Calculated properties

[HSE06] Mg2VO3 (#164): bulk modulus K at the HSE06 level = 173 GPa, shear modulus calculated with the HSE06 hybrid functional = 124 GPa, E (HSE06) = 300 GPa
[HSE06] ordered In0.5Ga0.5O (#166): bulk modulus K at the HSE06 level = 157 GPa, shear modulus calculated with the HSE06 hybrid functional = 85 GPa, E (HSE06) = 215 GPa
[HSE06] Ag4SiO4 (#86): bulk modulus K at the HSE06 level = 63 GPa, shear modulus calculated with the HSE06 hybrid functional = 11 GPa, E (HSE06) = 32 GPa
[HSE06+D3] As2TeSe2 (#12) (remark: relaxed again to an a axis 8% shorter than its try's): bulk modulus K at the HSE06 level = 37 GPa, shear modulus calculated with the HSE06 hybrid functional = 28 GPa, E (HSE06) = 68 GPa
[HSE06] ordered Mg0.75Cd0.25S (#65): bulk modulus K at the HSE06 level = 80 GPa, shear modulus calculated with the HSE06 hybrid functional = 49 GPa, E (HSE06) = 123 GPa
[HSE06] Ag2BeSnS4 (I-42m): bulk modulus K at the HSE06 level = 64 GPa, shear modulus calculated with the HSE06 hybrid functional = 24 GPa, E (HSE06) = 64 GPa
[HSE06] Zn2SnO4 (#62): bulk modulus K at the HSE06 level = 56 GPa, shear modulus calculated with the HSE06 hybrid functional = 26 GPa, E (HSE06) = 68 GPa [observed: Zn2SnO4 (inverse cubic spinel, Fd-3m): bulk modulus = 150 GPa (300 K, high-pressure synchrotron powder XRD)]
[HSE06] popovite (Cu5O2(AsO4)2): bulk modulus K at the HSE06 level = 82 GPa, shear modulus calculated with the HSE06 hybrid functional = 44 GPa, E (HSE06) = 111 GPa
[HSE06] Ba3In4O9 (#155): bulk modulus K at the HSE06 level = 121 GPa, shear modulus calculated with the HSE06 hybrid functional = 46 GPa, E (HSE06) = 122 GPa
[HSE06] Zn2InPN4 (#31): bulk modulus K at the HSE06 level = 180 GPa, shear modulus calculated with the HSE06 hybrid functional = 92 GPa, E (HSE06) = 237 GPa
[HSE06] Mn2SiO4 (#62): bulk modulus K at the HSE06 level = 126 GPa, shear modulus calculated with the HSE06 hybrid functional = 52 GPa, E (HSE06) = 136 GPa [observed: bulk modulus = 128 GPa (298 K, isothermal), shear modulus = 54 GPa (olivine, single crystal, 298 K, isotropic average)]
[HSE06] Ga2AlN3 (#36): bulk modulus K at the HSE06 level = 204 GPa, shear modulus calculated with the HSE06 hybrid functional = 121 GPa, E (HSE06) = 302 GPa
[HSE06] Y3AlS6 (#36): bulk modulus K at the HSE06 level = 69 GPa, shear modulus calculated with the HSE06 hybrid functional = 32 GPa, E (HSE06) = 84 GPa
[HSE06] RbRuS2 (#15): bulk modulus K at the HSE06 level = 23 GPa, shear modulus calculated with the HSE06 hybrid functional = 12 GPa, E (HSE06) = 30 GPa
[HSE06+D3] Sc(NH3)Cl3 (P-1): bulk modulus K at the HSE06 level = 17 GPa, shear modulus calculated with the HSE06 hybrid functional = 7 GPa, E (HSE06) = 18 GPa
[HSE06] Ba2ZnWO6 (Fm-3m): bulk modulus K at the HSE06 level = 139 GPa, shear modulus calculated with the HSE06 hybrid functional = 61 GPa, E (HSE06) = 160 GPa